First-principles data

In experiments on GaTe (C2/m), the band gap is 1.67 eV (nanostructure, 4 layers, room-temperature photoluminescence peak). Calculations on an isolated sheet of m-GaTe (2L) with PBE0@PBE yield a computed band gap of 2.42 eV.
With LDA, we obtain for the (11-20) surface of InAlPAs [R3m] (6.1 Å film) a VBM depth below vacuum of 5.52 eV.
With PBE, we obtain for SiTi [#65] (remark: doubtful) a Fermi velocity averaged over the Fermi surface of 4.146 10⁵ m/s.
When GeO2 (P42/mnm) is measured, the volume is 9.22 Å³/atom (diffraction). Calculations on β-quartz GeO₂ with PBE yield a volume of 16.8 Å³ per atom.
Measurements on Co2MnGa (Fm-3m) find a = 5.77 Å (L21, 298 K). Calculations on Heusler Co2MnGa [Fm-3m] with PBE yield a cell parameter a of 5.716 Å.
Calculations on HfS₄Sn [#74] with vdW-DF (remark: doubtful: it includes the strain energy of another functional's geometry) yield a ΔEf of -1.07 eV/atom.
With HSE03, we obtain for BiS₂Sb₃Te₄ [#8] a computed direct band gap of 0.272 eV.
Calculations on Sb on the Ge site in C₂GeSi₂Sn [#156] (1 out of 9) with MACE-MPA-0 (machine-learned potential) yield a substitution energy E_sub of 0.59 eV.